Calculated properties

Task: estimate the SevenNet-l3i5 (machine-learned potential) result for HfNbO8Ti2 (Cm, no. 8) (remark: without LO-TO splitting).
Answer: top zone-centre optical mode 788 1/cm

Task: estimate the DFT (PBE) result for CdO2Zn (R3m, no. 160) (biaxially strained by -1.5% in the (10-10) plane) (remark: without LO-TO splitting).
Answer: top zone-centre optical mode 519 1/cm

Q: What does PET-OMat-S (machine-learned potential) give for HfNiGeSi (Pm) (remark: without LO-TO splitting)?
A: The top zone-centre optical mode is 349 1/cm.

Task: estimate the SevenNet-l3i5 (machine-learned potential) result for AsCTi4 (I-4m2, no. 119) (remark: without LO-TO splitting).
Answer: top zone-centre optical mode 630 1/cm

Task: estimate the DFT (PBEsol) result for NiSi2 (Fm-3m) (at 12 GPa) (remark: without LO-TO splitting).
Answer: top zone-centre optical mode 372 1/cm

Q: What does DFT (PBEsol) give for CdSSeZn (P3m1, no. 156) (remark: without LO-TO splitting)?
A: The top zone-centre optical mode is 319 1/cm.

Task: estimate the PET-OMat-S (machine-learned potential) result for Al3Cu2Pt (P4/mmm, no. 123) (remark: without LO-TO splitting).
Answer: top zone-centre optical mode 341 1/cm

Measurements on HgTe (zinc blende, F-43m) find a highest zone-centre phonon of 116 cm⁻¹ (film, 1.5 K, resonant Raman scattering).
Task: estimate the DFT (r2SCAN) result for HgTe (P3221) (+1% biaxial strain in the (0001) plane) (remark: without LO-TO splitting).
Answer: top zone-centre optical mode 180 1/cm

Q: What does PET-MAD-S 1.6 (machine-learned potential) give for Al2PtRh (P4/mmm, no. 123) (biaxially strained by -2.25% in the (001) plane) (remark: without LO-TO splitting)?
A: The top zone-centre optical mode is 385 1/cm.

Measurements on unstrained Mg2SiO4 (spinel, Fd-3m) find a highest zone-centre phonon of 837 cm⁻¹ (powder, micro-Raman).
Q: What does DFT (PBEsol) give for magnesium orthosilicate (Fd-3m, no. 227) (uniaxial [110] strain of -2.4%) (remark: without LO-TO splitting)?
A: The top zone-centre optical mode is 829 1/cm.

Task: estimate the EAM (force field) result for Fe2PtPd (P4/mmm) (remark: without LO-TO splitting).
Answer: top zone-centre optical mode 248 1/cm

Q: What does PBE+D3(BJ) give for a two-dimensional structure of BiSbSe3 (remark: without LO-TO splitting)?
A: The top zone-centre optical mode is 202 1/cm.

Measurements on GaSb (F-43m) find a highest zone-centre phonon of 226 cm⁻¹ (by Raman scattering, on a bulk sample).
Q: What does PBE+D3 give for gallium antimonide (+1.6% strain along [001], no Poisson relaxation) (remark: without LO-TO splitting)?
A: The top zone-centre optical mode is 211 1/cm.

Q: What does DFT (PBEsol) give for Mg3P4Sb2 (P-43m, no. 215) (biaxially strained by +1.2% in the (001) plane) (remark: without LO-TO splitting)?
A: The top zone-centre optical mode is 314 1/cm.

Task: estimate the SevenNet-l3i5 (machine-learned potential) result for AsO7SbZn2 (C2/m, no. 12) (remark: without LO-TO splitting).
Answer: top zone-centre optical mode 860 1/cm

Task: estimate the PET-OMat-S+D3(BJ) (machine-learned potential) result for O4TaV (R-3m, no. 166) (at the lattice parameters of LuTaO4) (remark: without LO-TO splitting).
Answer: top zone-centre optical mode 617 1/cm